We ran PBEsol, for the best-conducting or the mean polarisation on Al6Pt3Li2 in P-3m1 (wavelength: 633, thickness: 10) and found that its lowest plasmon energy (best-conducting or mean polarization) is 2.35 eV.

When Al2InLa3H18 in P-3 (temperature: 300, bands: hse06, carriers: holes, doping: 19) is calculated with phonons at Γ and the response to a field (r2SCAN), the DC dielectric constant specified in the AMSET settings is 19.3 and the effective POP energy is 81 meV.

We ran r2SCAN+rVV10 on SbBr3 in R-3 and found that its net magnetic moment μ is 0.0 μB per atom.

When PbSb2Te4 in P-3m1 is calculated with r2SCAN+rVV10 (remark: without LO-TO splitting), the highest optical phonon frequency at Γ is 170 1/cm.

We ran r²SCAN on ScNi4H4 in I4/m and found that its net magnetic moment μ is 0.0 μB per atom.

We ran GGA-PBE on L21 Mn2CrAl in Fm-3m and found that its largest atomic magnetic moment is 0.99 Bohr magnetons, its magnetization is 0.26 T and its Fermi-level spin polarization magnitude is 87 %.

We ran r2SCAN+rVV10 on indium sulfide iodide in Pmmn and found that its net magnetic moment μ is 0.0 μB per atom.

When NaTe2O6 in P1 is calculated with r²SCAN, the heat of formation is -1.2 eV per atom.

We ran HSE on ScGeS3 in P-31m and found that its calculated band-gap energy is 1.8 eV.

We ran r2SCAN+rVV10 on cubic cesium tin trichloride in Pm-3m and found that its calculated Kane energy at the minimum direct band gap is 9.54 eV.

When C15 Ni2La in Fd-3m is calculated with r²SCAN, the volume is 16 Å³/atom. In the lab, it shows a volume of 15.86 Å³/atom (diffraction).

We ran r²SCAN on Ta2MoH2 in C2 and found that its heat of formation is -0.1 eV per atom.